With MACE-MPA-0 (machine-learned potential), we obtain for B20 NiSi [P213] (+3.6% uniaxial strain along [111]) a volume of 11.3 Å³ per atom. Experimentally, unstrained NiSi (Pnma) has a volume of 12.15 Å³/atom (diffraction). Calculations on Mn11NiO16 [P2] with PBE+U yield a volume of 11.7 Å³ per atom. With DFT (r2SCAN), we obtain for orthorhombic tin lead sulfide SnPb3S4 [Cmmm] (external pressure of 4 GPa) a volume of 24.4 Å³ per atom. Calculations on Na2GeO3 [Cmc21] (at 20 GPa) with DFT (r2SCAN) yield a volume of 9.8 Å³ per atom. Experiment gives Na2GeO3 (Cmc21) at ambient pressure a volume of 13.83 Å³/atom (diffraction). With DFT (PBEsol), we obtain for rhombohedral gallium aluminum oxide GaAlO3 [R3m] a volume of 9.7 Å³ per atom. Calculations on tetragonal Cs3BrI2 [I4/mmm] ((001) plane strained biaxially by -0.75%) with DFT (PBEsol) yield a volume of 52.2 Å³ per atom. With MACE-MPA-0+D3(BJ) (machine-learned potential), we obtain for hexagonal WMoS2Te2 [P-6m2] (external pressure of 2 GPa) a volume of 19.9 Å³ per atom. With DFT (PBE), we obtain for cubic intermetallic Ag3Mo [Fm-3m] (remark: not the ground state) a volume of 17.3 Å³ per atom. With DFT (PBE), we obtain for monoclinic In2AlPSb2 [C2/m] a volume of 26.8 Å³ per atom. Calculations on stannite copper cobalt tin selenide ((110) plane strained biaxially by +1.2%) with DFT (PBEsol) yield a volume of 22.1 Å³ per atom. As measured, unstrained Cu2CoSnSe4 (I-42m) has a volume of 22.72 Å³/atom (diffraction). Calculations on cubic tellurium [Pm-3m] with PET-MAD-S 1.6 (machine-learned potential) yield a volume of 32.4 Å³ per atom. In experiments on Te (P3121), the volume is 34.00 Å³/atom (diffraction). With rVV10, we obtain for orthorhombic PdSe2 [Pbca] a volume of 21.2 Å³ per atom. Measurements on PdSe2 (Pbca) find a volume of 21.20 Å³/atom (diffraction). With PBE+U, we obtain for La2V2O7 [I41/a] a volume of 12.9 Å³ per atom. With PET-OMat-S (machine-learned potential), we obtain for ScNbSn4 [F222] (+1% biaxial strain in the (010) plane) a volume of 22.7 Å³ per atom. With DFT (PBE), we obtain for trigonal hafnium niobium aluminum carbide HfNbAlC [P-3m1] (+1.5% uniaxial deformation along [0001]) a volume of 15.8 Å³ per atom. With SevenNet-l3i5 (machine-learned potential), we obtain for orthorhombic Sc3Ti2N3O4 [Immm] a volume of 11.3 Å³ per atom. Calculations on rhombohedral scandium sesquioxide [R3m] with DFT (PBEsol) yield a volume of 12.1 Å³ per atom. Experimentally, Sc2O3 (Ia-3) has a volume of 11.92 Å³/atom (diffraction). With DFT (LDA), we obtain for cubic ordered Sn0.375Si0.625 [P-43m] a volume of 24.1 Å³ per atom. Calculations on orthorhombic intermetallic RuCoNi2Al5 [Pmm2] with DFT (PBEsol) yield a volume of 14.8 Å³ per atom. Calculations on orthorhombic bismuth orthotantalate [Cmmm] with PW91 yield a volume of 14.7 Å³ per atom. When BiTaO4 (Pnna) is measured, the volume is 13.72 Å³/atom (diffraction). Calculations on monoclinic Si7C [Cm] with PET-OMAD-S (machine-learned potential) yield a volume of 17.2 Å³ per atom. Calculations on trigonal Ti2Pt3S2Se8 [P-3m1] with PBE+D3(BJ) yield a volume of 20.2 Å³ per atom. With DFT (LDA), we obtain for hexagonal WMoS2Se2 [P-6m2] a volume of 18.2 Å³ per atom. Calculations on CdZn3O4 [Amm2] (+4.5% biaxial strain in the (001) plane) with DFT (PBE) yield a volume of 13.6 Å³ per atom. Calculations on tetragonal sodium copper nickel fluoride Na2CuNiF6 [P4mm] with PBE+U yield a volume of 12.8 Å³ per atom. With DFT (LDA), we obtain for rhombohedral Al2NP [R-3m] a volume of 11.5 Å³ per atom. Calculations on cubic argentous fluoride [Pm-3m] ((001) plane strained biaxially by +1%) with DFT (PBE) yield a volume of 14.1 Å³ per atom. In the lab, unstrained AgF (Fm-3m) shows a volume of 14.89 Å³/atom (diffraction). Calculations on PtAgCu4 [Pm] (-0.5% biaxial strain in the (001) plane) with EAM (force field) yield a volume of 13.0 Å³ per atom. Calculations on WNbSe4 [P-6m2] with rev-vdW-DF2 yield a volume of 21.2 Å³ per atom. With r2SCAN+rVV10, we obtain for tetragonal Pb2Sn2Se3S [I4/mmm] a volume of 27.4 Å³ per atom. Calculations on Zn2STe [P3m1] with PBE+D3(BJ) yield a volume of 23.8 Å³ per atom. With MACE-MPA-0 (machine-learned potential), we obtain for HfZr2S6 [P-3m1] a volume of 18.4 Å³ per atom.